* Hf4SSe7, sheet: r2SCAN computed band gap 1.0 eV
* Zn2Mn3Cr3C2 (P4mm): MACE-MPA-0 (machine-learned potential) elastic constant C44 79.09 GPa
* Heusler InAg2Li (Fm-3m), ε = +2% along [111], all other strain components zero: r2SCAN mean distance to the nearest neighbour 2.848 Å, shortest distance from Li to its first shell of neighbours 2.845 Å, longest distance from Li to its first shell of neighbours 2.923 Å
* Al5Rh4Ni (P4/m): BLYP (remark: doubtful: it includes the strain energy of another functional's geometry) formation energy -0.9 eV/atom
* rock-salt lithium chloride (Fm-3m): PBE volume 17 Å³/atom [observed: volume = 17.00 Å³/atom (diffraction)]
* ordered W0.5Mo0.5SSe (Cm), +2.4% strain applied along the [001] axis: rVV10 (remark: doubtful) electron effective mass 0.63 m_e
* Sn3Se5S, 2D form, strained +2% along both in-plane axes: LAK (remark: doubtful) ionization potential 6.7 eV
* LiMgAlF6 (P312): PBE volume 10 Å³/atom